{"formula": "CsCl-type DyMg", "xc": "r2SCAN meta-GGA", "volume per atom [Å3/atom]": 27.2, "measured": "volume 27.13 Å³/atom (diffraction)"}
{"formula": "chalcopyrite ZnSiSb2", "xc": "DD-RSH-CAM with spin-orbit coupling", "calculated energy band gap [eV]": 0.92}